DFT results

With PBE+D3(BJ), we obtain for AlB₃As₄ (Imm2, no. 44) (at 2 GPa) an a-axis lattice constant of 3.497 Å, a length of lattice vector b of 12.97 Å, a unit-cell parameter c of 6.246 Å, a ρ of 4.208 g/cm^3, an average nearest-neighbor distance of 2.003 Å and an avg. 1NN shell distance (As site) of 2.004 Å. With PBE+D3(BJ), we obtain for VSnS₄ (P3̄m1, no. 164) an a-axis lattice constant of 3.476 Å, a unit-cell parameter c of 11.24 Å, a ρ of 4.204 g/cm^3 and an average nearest-neighbor distance of 2.471 Å. Calculations on zinc-blende GaSb (F-43m) (+3% uniaxial strain along [111]) with GGA-PBE yield an a-axis lattice constant of 6.252 Å, a ρ of 5.208 g/cm^3, an average nearest-neighbor distance of 2.697 Å, a minimum first-shell coordination distance d_min of Sb of 2.697 Å, a distance from Sb to its farthest first-shell neighbor of 2.739 Å and a mean transverse strain ε_trans of -0.509 %. Experimentally, unstrained GaSb (F-43m) has a density of 5.6 g/cm³. Experimentally, unstrained GaSb (zincblende, F-43m) has a = 6.096 Å (298 K). Calculations on IrCo₂Cu₂Al₁₀ (P4mm, no. 99) with GGA-PBEsol yield an a-axis lattice constant of 4.174 Å, a unit-cell parameter c of 13.40 Å, a ρ of 5.030 g/cm^3, an average nearest-neighbor distance of 2.462 Å, a minimum first-shell coordination distance d_min of Cu of 2.485 Å and a distance from Cu to its farthest first-shell neighbor of 2.746 Å. With GGA-PBE, we obtain for chalcopyrite lithium gallium telluride (I4̄2d, no. 122) an a-axis lattice constant of 6.408 Å, a unit-cell parameter c of 11.99 Å, a ρ of 4.476 g/cm^3 and an average nearest-neighbor distance of 2.689 Å. In the lab, LiGaTe2 (I-42d) shows a = 6.338, c = 11.701 Å (chalcopyrite, 300 K, powder XRD). Calculations on AlIn₃NSb₃ (R3m, no. 160) (+1.2% biaxial strain in the (0001) plane) with GGA-PBEsol yield an a-axis lattice constant of 8.587 Å, a unit-cell parameter c of 10.30 Å, a ρ of 5.685 g/cm^3, an average nearest-neighbor distance of 2.334 Å, a minimum first-shell coordination distance d_min of In of 2.280 Å and a distance from In to its farthest first-shell neighbor of 2.280 Å. With GGA-PBE, we obtain for In₃AlP₃As (Amm2, no. 38) (at 1 GPa) an a-axis lattice constant of 3.842 Å, a length of lattice vector b of 10.94 Å, a unit-cell parameter c of 7.770 Å, a ρ of 5.486 g/cm^3, an average nearest-neighbor distance of 2.643 Å and a minimum first-shell coordination distance d_min of Al of 2.558 Å. With GGA-PBE, we obtain for HfZrTi₂O₈ (C2/m, no. 12) (-1.5% uniaxial strain along [001]) an a-axis lattice constant of 9.583 Å, a length of lattice vector b of 6.253 Å, a unit-cell parameter c of 4.680 Å, a ρ of 5.844 g/cm^3, an average nearest-neighbor distance of 1.998 Å and a minimum first-shell coordination distance d_min of Hf of 2.067 Å. With PBE+U, we obtain for SrZnVF₇ (C2, no. 5) an a-axis lattice constant of 11.05 Å, a length of lattice vector b of 10.27 Å, a unit-cell parameter c of 5.495 Å and a β (conventional cell) of 119.6 °. With PBE+U, we obtain for FeMn₂F₁₀ (Pc, no. 7) an a-axis lattice constant of 5.249 Å, a length of lattice vector b of 9.742 Å, a unit-cell parameter c of 7.367 Å and a β (conventional cell) of 106.5 °. Calculations on Be₂ZnCdO₄ (Pm, no. 6) (-0.5% uniaxial strain along [100]) with GGA-PBEsol yield an a-axis lattice constant of 4.686 Å, a length of lattice vector b of 2.934 Å, a unit-cell parameter c of 5.669 Å, a ρ of 5.537 g/cm^3, an average nearest-neighbor distance of 1.746 Å and a minimum first-shell coordination distance d_min of Be of 1.572 Å. Calculations on zinc-blende mercury selenide (F4̄3m, no. 216) (-1.2% biaxial strain in the (111) plane) with GGA-PBE yield an a-axis lattice constant of 6.231 Å, a ρ of 7.677 g/cm^3, an average nearest-neighbor distance of 2.698 Å, a minimum first-shell coordination distance d_min of Hg of 2.698 Å, a distance from Hg to its farthest first-shell neighbor of 2.701 Å and an εzz (z normal to the (111) plane) of 0.995 %. In experiments on unstrained HgSe (tiemannite, F-43m), a = 6.069 Å and the density is 8.239 g/cm³ (X-ray). Calculations on copper gallium oxide (CuGaO₂) (Cmc2₁, no. 36) (+4.5% biaxial strain in the (010) plane) with rev-vdW-DF2 yield an a-axis lattice constant of 3.346 Å, a length of lattice vector b of 5.606 Å, a unit-cell parameter c of 10.45 Å, a ρ of 5.602 g/cm^3, an average nearest-neighbor distance of 1.914 Å and a minimum first-shell coordination distance d_min of O of 1.862 Å. When unstrained CuGaO2 (R-3m) is measured, the density is 6.034 g/cm³ (X-ray). Calculations on Zr₁₀Al₆O (P3̄1m, no. 162) (-2.4% biaxial strain in the (11-20) plane) with GGA-PBE yield an a-axis lattice constant of 8.197 Å, a unit-cell parameter c of 5.382 Å, a ρ of 5.662 g/cm^3, an average nearest-neighbor distance of 2.595 Å, a minimum first-shell coordination distance d_min of Al of 2.819 Å and a distance from Al to its farthest first-shell neighbor of 3.586 Å. With GGA-PBEsol, we obtain for BaTi3O6 (P4/mmm) an a-axis lattice constant of 3.917 Å, a unit-cell parameter c of 7.632 Å, a ρ of 5.345 g/cm^3 and an average nearest-neighbor distance of 2.064 Å. Calculations on LiPbAlBi₂ (Pmmm, no. 47) (+2.4% biaxial strain in the (001) plane) with DFT-LDA yield an a-axis lattice constant of 3.515 Å, a length of lattice vector b of 4.786 Å, a unit-cell parameter c of 9.079 Å, a ρ of 7.166 g/cm^3, an average nearest-neighbor distance of 2.880 Å and a minimum first-shell coordination distance d_min of Pb of 2.969 Å.